Computed values

trigonal ordered Mg₀.₅Zn₀.₅O (space group P3m1, No. 156) by HSE06@PBE -> calculated minimum direct band gap 3.229 eV [observed: Mg0.5Zn0.5O (alloy, P63mc): band gap = 4.5 eV (film)]
tetragonal Hg1 S2 Sn1 (space group P4/mmm, No. 123) by r²SCAN -> mean density of states in a window of roughly ±0.2 eV centred on EF 0.215 states/eV per atom
orthorhombic zirconium diarsenide (ZrAs₂) (space group Pnma, No. 62) by r²SCAN -> mean density of states in a window of roughly ±0.4 eV centred on EF 0.160 states/eV per atom
monoclinic C4 Hf2 Mo1 Zr1 (space group C2/m, No. 12), [100], [010] shear strain component = +3% by GGA-PBE -> calculated band gap Eg 0.00 eV